With ωB97M-V//ωB97X-D3(BJ), we obtain for gaseous Ir(O)H (name: hydridooxoiridium) a cation relaxation energy (E_relaxed − E_neutral geometry) of -0.05 eV and a negative-ion energy change on relaxing from the neutral's geometry of -0.24 eV.
Calculations on B3-type AlN with In at 16.7% cation-site occupancy (stress-free, Al40In8N48 SQS supercell, one configuration) with DFT-PBEsol (remark: not checked against measurements) yield a lattice constant a of 4.473 Å.
With DFT-r2SCAN, we obtain for a Ga atom (neighbours O at 1.86, 1.93, 1.94 and 2.10 Å; H at 1.74 Å; nearest metal Zn at 3.14 Å; 1.74 Å from the defect) at interstitial H (charge -1; as H on metal; nearest metals Ga at 1.7 Å, Zn at 1.8 Å, Zn at 2.1 Å, Zn at 3.3 Å and Ga at 3.7 Å) in low-density amorphous InGaZnO4 (5.53 g/cm³) (remark: not checked against measurements; a learned potential made the glass; usually not the lowest form at this charge; includes a lasting rearrangement of the glass; without the cell's charged background, about 0.2 eV higher per unit of positive charge; with the core hole its sign may differ) an initial-state chemical shift of the Ga 1s binding energy from its mean in the defect-free film of 0.10 eV and an initial-state Ga 1s core-level shift (CLS) from the same atom's binding energy in the pristine structure of -0.21 eV.
Calculations on B on Si's site next to F on O's site in α-quartz SiO2 (space group P3221) (charge 0, C1 symmetry, local vibrational mode: the 3rd highest of 5, in a phonon gap) with RPBE at r2SCAN's lattice (remark: its lab check passed, but had no case like this) yield a harmonic vibrational wavenumber of 906 1/cm.
With DFT-HSE06, we obtain for C on O's site in monoclinic HfO2 (space group P21/c) (charge +3, spin 1/2, on the O site with 3 Hf at a mean 2.08 Å, about C1 symmetry, nucleus: O with 4 Hf at 2.07 to 2.30 Å, 4.16 Å from the atom with the most spin) a net p-electron spin within the atom's projector augmented-wave sphere of 0.009 electrons.
Calculations on the reaction MoCp(CO)2(NO)(g) + 6 O2(g) → Mo(s) + 7 CO2(g) + 5/2 H2(g) + NO(g) with optB88-vdW//rev-vdW-DF2 (remark: this method missed its lab check, putting depositions too far uphill) yield a reaction energy without zero-point or thermal corrections of -22.84 eV, a thermodynamic driving force as ΔG of reaction at 200 °C, each gas at 1 bar of -24.97 eV, a thermodynamic driving force as ΔG of reaction at 300 °C, each gas at 1 bar of -25.35 eV and a thermodynamic driving force as ΔG of reaction at 400 °C, each gas at 1 bar of -25.73 eV.
With PBEsol ΔSCF on r2SCAN+rVV10 geometries, we obtain for a C atom (in C4CrO4; bonded to O and Cr; one of 3 alike) of reacted Cr(CO)6 (split into C4CrO4 (on Ir) and 2 × CO (on Ir)) on clean (111) surface of iridium (surface coverage 0.98 nm⁻²) (remark: its lab check passed, but had no case like this; other products may be lower) a BE(C 1s) relative to the Fermi edge with single-line experimental calibration of 285.36 eV.
Calculations on adsorbed C2H4 on the Ni-terminated (100) surface of δ-Ni2Si (axis convention b < a < c) with detailed balance with unit sticking on rev-vdW-DF2 (remark: this method missed its lab check on binding energies) yield a log10 of the desorption rate constant in s⁻¹ at 200 °C of 2.3, a log10 of the desorption rate constant in s⁻¹ at 300 °C of 4.6 and a log10 of the desorption rate constant in s⁻¹ at 400 °C of 6.2.
With r2SCAN+rVV10, we obtain for the reaction [C6H6N]* + HfCp(NMe2)3 → NMe2* + [C6H6N]Hf(C5H5)(NMe2)2 (HfCp(NMe2)3 = (cyclopentadienyl)tris(dimethylamido)hafnium) at a full inhibitor layer of aniline (bound by aniline → C6H6N* + ½ H2; 5.4 per nm²), less one molecule per cell, on bare Cu(111) (1.48 nm² cell) (remark: not checked against measurements; a higher saddle may lie on the way; a surface atom is drawn up, over an unknown barrier; an inhibitor lifts off the surface, over an unknown barrier; from a constrained structure, not a true saddle; the true top may be higher) a ΔETS (vs. separated reactants) of 2.29 eV and a barrier height measured from the adsorbed state of 2.90 eV.
With rev-vdW-DF2//r2SCAN+rVV10, we obtain for the etch step (*Si)CF3 → *SiF + CF2(g) (CF2 leaving; once the site has reacted with 2 F2; C in place of the reacting Si atom) on (2×1)-reconstructed Si(100) surface with each dimer atom capped by a single F (simulation cell of 1.18 nm²) (remark: r2SCAN+rVV10 missed its lab check on barriers; a lower path may exist; other bonds change too; the saddle covers only part of the step) an E_act of 1.23 eV and an effective barrier (largest energy rise from an earlier to a later state along the pathway, including desorption) of 1.32 eV.
Calculations on a free-standing 0.7 nm thick (110) film of Ta (space group Im-3m) (3 atomic layers, with 6.5 O atoms/nm² adsorbed in an ordered layer on the top face, 300 K, current along [001]) with RPBE on rescaled r2SCAN geometries (remark: not checked against measurements) yield a G_ball/W (ΔEF = -0.2 eV) of 9.60 G₀/nm, a G_ball/W (ΔEF = -0.1 eV) of 9.37 G₀/nm, a G_ball/W (ΔEF = +0.1 eV) of 9.83 G₀/nm and a G_ball/W (ΔEF = +0.2 eV) of 9.76 G₀/nm.
Calculations on Hf0.5Zr0.5O2 (polar orthorhombic, No. 29) doped with Mg and W on 3.12% and 3.12% of the cation sites respectively (stress-free, Hf15Zr15MgWO64 SQS supercell, one configuration) with DFT-r2SCAN (remark: not checked against measurements) yield a calculated band gap (counting any defect levels) of 2.86 eV.
Calculations on Ce on Mo's site in 2H-MoS2 (space group P63/mmc) (in the growth that favours it most, with chemical potentials relative to the elements of -6.04 eV for Ce and -2.77 eV for Mo) with r2SCAN+rVV10 with HSE06 band edges (remark: not converged with the cell's size; a lower state may be missing; not checked against measurements) yield an E_form at the VBM (q = 0) of 4.19 eV.
Calculations on a free-standing (001) slab, 2.36 nm thick, of niobium arsenide (space group I4_1md, #109) (Nb-terminated upper face, dissimilar lower face, 16 atomic layers, 300 K, current flow along the in-plane <100> axis of lower conductance) with DFT-r2SCAN (remark: not checked against measurements; magnetic here, unlike the bulk, perhaps spuriously) yield a Sharvin conductance per unit width of 5.60 G₀/nm, a specific ballistic conductance Gb/A of 0.184 ×10¹⁵ S/m², a ballistic G/A as a fraction of the bulk value of 3.65, a ratio of electrical conductivity to that of the bulk for a common constant relaxation time of 2.83 and a percentage of ballistic conductance carried by majority-spin electrons of 53 %.
Calculations on the reaction Mo(CO)6 → Mo(CO)5* + CO* at a full inhibitor layer of iodoethane (bound by EtI → C2H4* + I* + ½ H2; 2.7 per nm²), less one molecule per cell, on bare tungsten(110) (at a gas pressure of 10 Pa, in a 1.48 nm² simulation cell) with transition-state theory on optB88-vdW//r2SCAN+rVV10 (remark: not checked against measurements; an upper limit; other bonds change too; the inhibitors move aside, over an unknown barrier; the reference layer relaxed to a lower form; with estimated vibrations) yield a common logarithm of the net per-site reaction rate in s⁻¹ at 150 °C, competition from other reactions ignored of 4.2, a common logarithm of the net per-site reaction rate in s⁻¹ at 250 °C, competition from other reactions ignored of 4.2 and a common logarithm of the net per-site reaction rate in s⁻¹ at 350 °C, competition from other reactions ignored of 4.1.
Calculations on Pt7Zn12 (space group Pbam, #55) with rev-vdW-DF2 yield an atomic volume of 14.9 Å³ per atom. When it is measured, the volume is 14.51 Å³/atom (diffraction).